Calculated properties

r2SCAN run on Sc₆SiS₅ [C2/m, No. 12] finished: volume = 18.2 Å³/atom
r2SCAN run on TaSb2 [C2/m] finished: volume = 22.7 Å³/atom
r2SCAN run on Cs₃AuSi₄ [Pmmn, No. 59] finished: volume = 35.5 Å³/atom
r2SCAN+rVV10 run on MgV₂O₅ [Cmcm, No. 63] finished: volume = 12.5 Å³/atom
r2SCAN+rVV10 run on wurtzite-stannite Cu₂CdSiS₄ finished: volume = 18.9 Å³/atom [lab value: volume = 19.24 Å³/atom (diffraction)]
r2SCAN run on Cu2InGaS4 [I-4] finished: volume = 19.9 Å³/atom
r2SCAN+rVV10 run on AgCdAlTe3 [Cm] finished: volume = 31.7 Å³/atom
r2SCAN+rVV10 run on terbium monobismuthide [Pm3̄m, No. 221] finished: volume = 28.9 Å³/atom [lab value: TbBi (Fm-3m): volume = 30.96 Å³/atom (diffraction)]
r2SCAN0 run on Li₂PdF₆ [P4₂/mnm, No. 136] finished: volume = 10.4 Å³/atom [lab value: Li2PdF6 (P21/c): volume = 10.73 Å³/atom (diffraction)]
r2SCAN run on eta-MgZn₂ [P6₃/mmc, No. 194] finished: volume = 16.0 Å³/atom [lab value: volume = 16.23 Å³/atom (diffraction)]
HSE06 run on dicadmium stannate [Pbam, No. 55] finished: volume = 12.7 Å³/atom [lab value: volume = 12.51 Å³/atom (diffraction)]
r2SCAN run on Ba₃Pd₆In₅ [Immm, No. 71] finished: volume = 24.0 Å³/atom
HSE06 run on CdAlSbTe [R3m] finished: volume = 32.0 Å³/atom
HSE06+D3 run on Sn2Te3 [Pnma] finished: volume = 29.7 Å³/atom
r2SCANh run on La₄As₂O₉ [P1, No. 1] finished: volume = 19.9 Å³/atom
r2SCAN+U run on cubic spinel monocalcium ferrite finished: volume = 12.2 Å³/atom
r2SCAN+U+rVV10 run on SrCa₃V₄O₁₂ [Pm, No. 6] finished: volume = 10.9 Å³/atom
r2SCAN+rVV10 run on Sr₂PdO₃ [Immm, No. 71] finished: volume = 14.9 Å³/atom [lab value: volume = 15.10 Å³/atom (diffraction)]
r2SCAN+rVV10 run on HfTaFe₄ [P3̄m1, No. 164] finished: volume = 13.8 Å³/atom
r2SCANh run on indium tellurate [P321, No. 150] finished: volume = 12.2 Å³/atom
HSE06 run on antiperovskite Ca₃SbN finished: volume = 22.8 Å³/atom [lab value: volume = 22.87 Å³/atom (diffraction)]
r2SCAN run on LaIrSn [P6̄2m, No. 189] finished: volume = 23.1 Å³/atom
r2SCANh run on Ti₂SnO₆ [P4̄2₁m, No. 113] finished: volume = 10.9 Å³/atom
r2SCAN+rVV10 run on SrIn₂P₂ [P6₃/mmc, No. 194] finished: volume = 26.1 Å³/atom [lab value: volume = 25.86 Å³/atom (90 K, diffraction)]